Compound  Space group  Case  measured  Theory  Cell volume per atom [Å³/atom]
Zn5BeSSe5  #6  at p = 0.5 GPa  -  PET-MAD-S 1.6+D3(BJ) (machine-learned potential)  21
ZnLiNaGeSe4  #7  -  -  optB88-vdW  26
CaSrBr4  #10  -  -  HSE06+D3  36
Pb2SnS2Te  P-3m1  -  -  WC  27
GaPtNb  #216  -  -  PET-OMAD-S (machine-learned potential)  18
fluorite-type CoSi2  #225  +1% biaxial strain parallel to (001)  unstrained CoSi2 (Fm-3m): volume 12.87 Å³/atom (diffraction)  r²SCAN  13
RbK3N4F2  Cm  -  -  HSE  20
CuNiRhHf  #47  -  -  MS-PBEl  14